Task: estimate the PBEsol result for trigonal ZrHfCAs [P3m1] (remark: doubtful).
Answer: bulk resistivity at room temperature 98.1 μΩ-cm

Q: What does PBEsol give for AuCu3-type In3Sc [Pm-3m]?
A: The bulk resistivity at room temperature is 14.7 μΩ-cm.

Q: What does PBEsol give for B2 AlCo [Pm-3m] (biaxial ε_∥ = -0.5%, (001) plane)?
A: The bulk resistivity at room temperature is 3.8 μΩ-cm.
In experiments on unstrained AlCo (Pm-3m), the resistivity is 14 μΩ cm (295 K).

Task: estimate the r2SCAN result for fcc Ir (+2.4% [001] uniaxial strain).
Answer: bulk resistivity at room temperature 5.2 μΩ-cm
Experiment gives unstrained Ir (fcc, Fm-3m) a resistivity of 5.3 μΩ cm (273 K).

Q: What does PBEsol give for hexagonal Zr3HfN4 [P-6m2]?
A: The bulk resistivity at room temperature is 14.4 μΩ-cm.

Task: estimate the PBEsol result for tetragonal NiZr2 [I4/mcm].
Answer: bulk resistivity at room temperature 66.0 μΩ-cm

Q: What does PBEsol give for CsCl-type YMg (+1.6% [110] uniaxial strain)?
A: The bulk resistivity at room temperature is 46.4 μΩ-cm.

Task: estimate the PBEsol result for gamma-MoC.
Answer: bulk resistivity at room temperature 7.6 μΩ-cm
In the lab, MoC (hexagonal) shows a resistivity of 50 μΩ cm.